Crystal; Space group; System; Method; Remark; Result; measured
IrRh6Co7; P3m1; Cu substituting for Co (site 7 of 7), 14.3% Cu; HISS; -; "N(E) within ~0.4 eV of E_F 0.347 states/eV per atom; spin polarization around the Fermi energy -24.22 %; net spin magnetic moment per cell 20.32 Bohr magnetons; maximum atom-resolved spin moment 2.466 Bohr magnetons"; -
TiNbSi2As2; P4mm; Mo replacing Ti (Mo_Ti), 1 of 4 replaced; HSE; -; N(E) within ~0.4 eV of E_F 0.216 states/eV per atom; -
Cs3Bi2Cl9; P321; -; HSE; -; calculated E_gap 3.90 eV; Cs3Bi2Cl9 (Pnma): optical gap = 3.28 eV (the energy of the exciton peak, at room temperature, by spectroscopic ellipsometry, on a single crystal)
Zn2SnGeAs4; I-4; -; PET-MAD-S 1.6 (machine-learned potential); -; incompressibility 61 GPa; -
WV3SeTe7; Cm; neutral interstitial O atom (O_i), calculated in a cell of 36 atoms; HSE; -; "N(E) within ~0.4 eV of E_F 0.267 states/eV per atom; spin polarization around the Fermi energy 0.79 %; net spin magnetic moment per cell 12.82 Bohr magnetons; maximum atom-resolved spin moment 1.673 Bohr magnetons"; -
La3SbO3; C2/m; Ge replacing Sb (Ge_Sb), 25% Ge-doped; LC-ωPBE; doubtful: a missing or small moment may come from starting with too little spin, or none; "net spin magnetic moment per cell 0.000 Bohr magnetons; maximum atom-resolved spin moment 0.000 Bohr magnetons"; -
MgZr3; R-3m; (11-20) surface, 12.7 Å film; optPBE-vdW; -; N(E) within ~0.2 eV of E_F 1.264 states/eV per atom; -
IrRh4Al5; P4/mmm; neutral Rh vacancy defect (Vac_Rh) (site 1 of 2), 40-atom simulation cell, with respect to the elemental phases; HSE; doubtful: it includes the strain energy of another functional's geometry; ΔE_f 2.77 eV; -
ZrTa2; P63/mmc; (10-10)-oriented surface, 9.6 Å thick; MVS; -; workfunction 3.91 eV; -
Cs2Rb2OBr2; I4/mmm; neutral interstitial Li atom (Li_i), calculated in a cell of 35 atoms; HSE; -; "calculated width of the largest electronic gap close to E_F 2.052 eV; calculated energy gap between occupied and unoccupied states 0.000 eV"; -
Y3ZrRh4; P4/mmm; Hf replacing Y (Hf_Y) (14-fold site), 1 of 12 replaced; PET-OMat-S (machine-learned potential); -; substitutional energy 0.08 eV; -
TaNbMoP3; P3m1; Te replacing P (Te_P) (next to 3 Nb and 3 Ta), 1 of 12 replaced; optB86b-vdW; doubtful: it includes the strain energy of another functional's geometry; substitutional energy 2.54 eV; -
wurtzite CdS; -; Zr replacing Cd (Zr_Cd), 1 of 18 replaced; SCAN+rVV10; doubtful: the moment doesn't fit the electron count, so bands are partly filled on this k-mesh; "calculated width of the largest electronic gap close to E_F 1.646 eV; calculated energy gap between occupied and unoccupied states 0.000 eV"; undoped CdS (hexagonal, P63mc): band gap = 2.42 eV
ScMn4Al8; C2/m; Zn replacing Al (Zn_Al) (12-fold site), 1 of 16 replaced; HSE; -; N(E) within ~0.4 eV of E_F 0.361 states/eV per atom; -
EuCuOSe; P4/nmm; -; GGA-PBEsol; -; net spin moment 1.53 Bohr magnetons per atom; -
CuCr4AlSe8; F-43m; I replacing Se (I_Se) (next to 3 Cr and 1 Cu), 12.5% I-doped; LDA; doubtful: the moment doesn't fit the electron count, so bands are partly filled on this k-mesh; "net spin magnetic moment per cell 12.62 Bohr magnetons; maximum atom-resolved spin moment 2.900 Bohr magnetons"; -
InGaPSb; I212121; S replacing P (S_P), 1 of 8 replaced; r²SCAN; doubtful; substitutional energy 0.19 eV; -
YRh2B2C; I4/mmm; (100)-oriented surface, 3.7 Å thick; HISS+SOC; -; workfunction 4.08 eV; -
Hf6RuIn2; P-62m; neutral Ru-on-Hf antisite (14-fold site), 27-atom cell; r²SCAN; -; N(E) within ~0.4 eV of E_F 0.767 states/eV per atom; -
YbAu2Si2; I4/mmm; (100) surface, 10.6 Å film; MACE-MPA-0 (machine-learned potential); -; surface energy per unit area 0.91 J/m2; -
ScIn5N6; P3m1; neutral In vacancy defect (Vac_In) (site 4 of 5), calculated in a cell of 36 atoms; r²SCAN; -; "net spin magnetic moment per cell 3 Bohr magnetons; maximum atom-resolved spin moment 0.585 Bohr magnetons"; -
Ba2CaMg3; P4/mmm; neutral interstitial B atom (B_i), 24-atom simulation cell, with respect to the elemental phases; GGA-PBEsol; -; ΔE_f 1.67 eV; -
ZnSnO3; R32; neutral Sn interstitial, 40-atom cell; r²SCAN; -; maximum host-atom displacement Δr_max 3.091 Å; -
LiCu3TiTe4; P-43m; -; GGA-PBEsol; -; "threshold energy for strong absorption (10 per micrometer) 1.624 eV; reflectivity at 589 nm 46.53 %; refractive index at 589 nm 3.614; 589 nm extinction coefficient 2.397; refractive index at 193 nm 1.905; 193 nm extinction coefficient 1.871"; -
K2NaUCl6; Fm-3m; -; PBEsol+U; -; net spin moment 0.30 Bohr magnetons per atom; -
RuPtNi2Al2; -; slab cut parallel to the (110) plane, thickness ≈ 8 Å, Ag substituted for the outermost Al; r²SCAN; doubtful; workfunction 4.85 eV; -
Mn5FeCo6; Cmmm; -; GGA-PBEsol; -; "N(E) within ~0.4 eV of E_F 0.846 states/eV per atom; spin polarization around the Fermi energy 62.95 %; shear modulus (VRH average) 115.0 GPa; aggregate Young's modulus Y (VRH) 294.8 GPa; maximum atom-resolved spin moment 2.774 Bohr magnetons; polycrystalline Poisson's ratio ν (Hill average) 0.281"; -
ScNi2Sb; Fm-3m; Ga substituting for Sb, 1 in 8; PET-OMAD-S (machine-learned potential); -; substitutional energy -0.22 eV; -
Y2HfO5; C2/c; Nb replacing Hf (Nb_Hf), 1 of 4 replaced; r²SCAN; -; "unit-cell edge length a 11.78 Å; unit cell dimension b 5.471 Å; c lattice constant 7.637 Å; average bond length at the dopant site (6 nearest neighbors) 2.080 Å; relative change in volume per atom -0.407 %"; -
Sc6Fe3Zn3B2C; C2/m; -; SevenNet-l3i5 (machine-learned potential); -; average volume per atom 15.9 Å³/atom; -
D019 TiAl3; -; neutral Ti antisite on the Al site (Ti_Al), 48-atom cell, Ti-rich growth conditions; HSE; doubtful: it includes the strain energy of another functional's geometry; ΔE_f -0.61 eV; -
Ti6GaC; R-3; (11-20)-oriented surface, 3.9 Å thick; GGA-PBEsol; -; workfunction 3.59 eV; -